Calculated properties

β-Ti3Au in Pm-3n by MACE-MPA-0 (machine-learned potential) (remark: without LO-TO splitting) → highest optical phonon frequency at Γ 293 1/cm
tetragonal KAgGa2S4 in I-42m, No. 121 by DFT-PBEsol (remark: without LO-TO splitting) → highest optical phonon frequency at Γ 346 1/cm
orthorhombic Ti6Nb3NiPd2 in Cmmm, No. 65 by DFT-r2SCAN (remark: without LO-TO splitting) → highest optical phonon frequency at Γ 265 1/cm
tetragonal IrWO4 in I4_1md, No. 109 by DFT-r2SCAN (remark: without LO-TO splitting) → highest optical phonon frequency at Γ 761 1/cm
tetragonal BaPdAlSi2 in I-4m2, No. 119 by DFT-PBEsol (remark: without LO-TO splitting) → highest optical phonon frequency at Γ 348 1/cm
trigonal SrRuIrSe6 in P312, No. 149 by DFT-PBEsol (remark: without LO-TO splitting) → highest optical phonon frequency at Γ 223 1/cm
monoclinic MgZn2PBr3 in Pm, No. 6 by DFT-r2SCAN (remark: without LO-TO splitting) → highest optical phonon frequency at Γ 401 1/cm
hexagonal CeTeH in P6_3/mmc, No. 194 by MACE-MPA-0 (machine-learned potential) (remark: without LO-TO splitting) → highest optical phonon frequency at Γ 879 1/cm
MgHg3S2Te2 in R3m, -1% biaxial strain in the (0001) plane by DFT-PBEsol (remark: without LO-TO splitting) → highest optical phonon frequency at Γ 280 1/cm
cubic NiCo3 in Pm-3m, No. 221, lattice fixed to that of MoCo3 by DFT (LDA) (remark: without LO-TO splitting) → highest optical phonon frequency at Γ 217 1/cm
rhombohedral Ge4STe3 in R-3m, No. 166 by PET-OMAD-S (machine-learned potential) (remark: without LO-TO splitting) → highest optical phonon frequency at Γ 202 1/cm
orthorhombic MoP2 in Cmc2_1, No. 36 by HSE12s (remark: without LO-TO splitting) → highest optical phonon frequency at Γ 568 1/cm
rhombohedral KVCl6 in R-3, No. 148 by DFT-r2SCAN (remark: without LO-TO splitting) → highest optical phonon frequency at Γ 349 1/cm
monoclinic Ca6Te2S3Se in C2, No. 5 by PET-OMat-S (machine-learned potential) (remark: without LO-TO splitting) → highest optical phonon frequency at Γ 252 1/cm
Ga6P2As3Sb in P-4m2, +3% biaxial strain in the (001) plane, other dimensions held by DFT-r2SCAN (remark: without LO-TO splitting) → highest optical phonon frequency at Γ 336 1/cm
SrCu2Te2 in I4/mmm, +2.4% uniaxial strain along [100] by BLYP (remark: without LO-TO splitting) → highest optical phonon frequency at Γ 123 1/cm
orthorhombic MnFe2 in Cmcm, No. 63, biaxial ε_∥ = +2.4%, (100) plane by DFT-r2SCAN (remark: without LO-TO splitting) → highest optical phonon frequency at Γ 295 1/cm
cubic RuCuP in F-43m, No. 216 by BLYP (remark: without LO-TO splitting) → highest optical phonon frequency at Γ 317 1/cm
rhombohedral AcGaF6 in R-3m, No. 166, P = 8 GPa by DFT-PBEsol (remark: without LO-TO splitting) → highest optical phonon frequency at Γ 615 1/cm
tetragonal TaP in I4_1md, No. 109, (001) in-plane biaxial strain of +1.6%, no out-of-plane cell relaxation by MACE-MPA-0 (machine-learned potential) (remark: without LO-TO splitting) → highest optical phonon frequency at Γ 320 1/cm; vs experimental value: unstrained TaP (I41md): highest zone-centre phonon 411 cm⁻¹ (single crystal, Raman at room temperature)
tetragonal ReFe2Ni in P4/mmm, No. 123, P = 2.5 GPa by SOGGA (remark: doubtful: it relaxed to a cell whose proportions differ from the given one's by over 8%; without LO-TO splitting) → highest optical phonon frequency at Γ 271 1/cm
rhombohedral Ta4W in R-3m, No. 166, lattice fixed to that of V4W by DFT-PBEsol (remark: without LO-TO splitting) → highest optical phonon frequency at Γ 254 1/cm
tetragonal GeSiS4 in I-4, No. 82 by DFT-r2SCAN (remark: without LO-TO splitting) → highest optical phonon frequency at Γ 527 1/cm
trigonal Ir2Cd3 in P-3m1, No. 164 by DFT-PBEsol (remark: without LO-TO splitting) → highest optical phonon frequency at Γ 223 1/cm
SrAg in R-3m by DFT-r2SCAN (remark: without LO-TO splitting) → highest optical phonon frequency at Γ 158 1/cm
orthorhombic ScGa2AlN4 in Cmmm, No. 65, (010) in-plane biaxial strain of +3%, no out-of-plane cell relaxation by DFT-PBEsol (remark: without LO-TO splitting) → highest optical phonon frequency at Γ 638 1/cm
MgCd4O5 in I-4, -0.75% uniaxial strain along [001] by DFT-HSE06 (remark: without LO-TO splitting) → highest optical phonon frequency at Γ 509 1/cm
Cd2ZnSeTe2 in I-4m2 by Stillinger-Weber (force field) (remark: without LO-TO splitting) → highest optical phonon frequency at Γ 266 1/cm
monoclinic Al5Sb3As2 in Cm, No. 8, biaxial ε_∥ = +0.75%, (001) plane by SevenNet-0 (machine-learned potential) (remark: without LO-TO splitting) → highest optical phonon frequency at Γ 308 1/cm
tetragonal Ru8Ga in I4/mmm, No. 139, lattice fixed to that of Cu8Ga by DFT-r2SCAN (remark: without LO-TO splitting) → highest optical phonon frequency at Γ 338 1/cm
L12 TaCo3 in Pm-3m, No. 221, biaxial ε_∥ = +2.4%, (111) plane by DFT-PBEsol (remark: without LO-TO splitting) → highest optical phonon frequency at Γ 265 1/cm
Sc2In2AlN5 in R-3m by DFT-r2SCAN (remark: without LO-TO splitting) → highest optical phonon frequency at Γ 683 1/cm